First-principles data

compound, symmetry, case, functional, result, experimental value
Bi2S3, P-1, "neutral vacant bismuth site (site 1 of 3), 30-atom supercell", HSE06, computed widest gap near the Fermi level 1.233 eV; computed gap between filled and empty levels 0.000 eV, undoped Bi2S3 (Pnma): band gap 1.3 eV (direct)
Ba3V2O8, R-3m, -, GW (G0W0@r²SCAN), computed widest gap near the Fermi level 6.250 eV; computed gap between filled and empty levels 6.250 eV, "optical gap 4.0 eV (rhombohedral, fundamental absorption boundary, optical absorption)"
3R-AgGaO2, -, -, LDA, computed widest gap near the Fermi level 0.572 eV; computed gap between filled and empty levels 0.572 eV, "band gap 2.5 eV (3-layer polytype, powder, diffuse reflectance)"
Pd2AgS3, P-3m1, -, HISS, computed widest gap near the Fermi level 0.994 eV; computed gap between filled and empty levels 0.994 eV, -
CuC2N3, Cmcm, "Ir substituting for Cu, 1 in 6", r²SCAN+D3(BJ), computed widest gap near the Fermi level 0.855 eV; computed gap between filled and empty levels 0.230 eV, -
GeS2, I-42d, "silicon-on-germanium substitution, sublattice concentration 1/16", HSE06, computed widest gap near the Fermi level 3.796 eV; computed gap between filled and empty levels 3.796 eV, undoped GeS2 (phase not stated): band gap 3.4 eV
LiSnBr3, -, 2D form, LDA, computed widest gap near the Fermi level 2.659 eV; computed gap between filled and empty levels 2.659 eV, -
ZrS2I2, C2/m, "neutral vacant zirconium site, 30-atom supercell", r2SCAN, computed widest gap near the Fermi level 0.545 eV; computed gap between filled and empty levels 0.048 eV, -
AlN, F-43m, "hafnium-on-aluminum substitution, 6.25% Hf-doped", PBEsol, computed widest gap near the Fermi level 3.166 eV; computed gap between filled and empty levels 0.000 eV, "undoped AlN (zinc blende, F-43m): band gap 5.34 eV (indirect)"
Ca5P3H, P63/mcm, "neutral Ar interstitial, 36-atom cell", GW (G0W0@r²SCAN), computed widest gap near the Fermi level 1.981 eV; computed gap between filled and empty levels 1.981 eV, -
CdI2, P-3m1, "tellurium-on-iodine substitution (site 2 of 5), sublattice concentration 1/30", HSE06+D3(BJ), computed widest gap near the Fermi level 1.692 eV; computed gap between filled and empty levels 0.869 eV; net spin moment of the cell 1 μB; largest spin moment on one atom 0.506 μB, "undoped CdI2 (P63mc): band gap 3.47 eV (an indirect gap, at an unstated temperature, from the absorption edge)"
antifluorite Na2Se, -, "neutral hydrogen interstitial, 24-atom supercell", RS-DDH, computed widest gap near the Fermi level 2.142 eV; computed gap between filled and empty levels 2.142 eV; net spin moment of the cell 1 μB; largest spin moment on one atom 0.222 μB, -